DFT results

crystal; space group; case; theory; remark; result; experiment
3R-MoS₂; -; nanosheet, 1 layer; revPBE; -; E_vac − E_VBM 5.9 eV; MoS2 (2H monolayer, P63/mmc): ionisation energy = 6.02 eV (monolayer, UPS)
Zr2WTiSe8; P2/m; -; rev-vdW-DF2; -; average interlayer spacing 6.124 Å; -
C; Fd-3m; (111) surface, 16.5 Å film, hydrogen-capped; DFT (PBE); -; surface formation energy with respect to the bulk and H₂ molecules -0.969 J m⁻²; -
GaAl₂PAs₂(112̄0) surface; #156; 5.9 Å film; r2SCAN+D3(BJ); doubtful: it includes the strain energy of another functional's geometry; surface energy γ 1.1 J m⁻²; -
Ga₈PN₅As₂; #44; -; DFT (PBEsol); -; average distance from N to its 4 nearest neighbors 2.038 Å; -
beta-Si₃N₄(0001) surface; #176; 4.3 Å film; PBE+D3; -; theoretical band gap 1.2 eV; bulk Si3N4 (amorphous): band gap = 5.0 eV (stoichiometric)
HfNbO₄; #115; point defect In_Hf, 1 in 4; DFT (PBE); -; "unit cell dimension a 3.566 Å; lattice parameter c 5.273 Å; average nearest-neighbor distance at the 4-coordinate dopant site 2.226 Å; volume change per atom 1.791 %"; -
ordered Zr₀.₂₅Ti₀.₇₅Si; #6; -; DFT (LDA); -; "unit cell dimension a 5.026 Å; cell length b 3.635 Å; lattice parameter c 6.557 Å"; -